Benchmark for CuPtF6 (P-1)

### Volume
| source | value | notes |
|---|---|---|
| PBE | 13.22 Å³/atom | calculated |
| r2SCAN+rVV10 | 11.73 Å³/atom | calculated |
| r2SCAN+U | 12.1 Å³/atom | calculated |
| r2SCAN | 12.11 Å³/atom | calculated |
| HSE06 | 12.83 Å³/atom | calculated |
| PBEsol | 12.3 Å³/atom | calculated |
| measured | 12.28 Å³/atom | diffraction |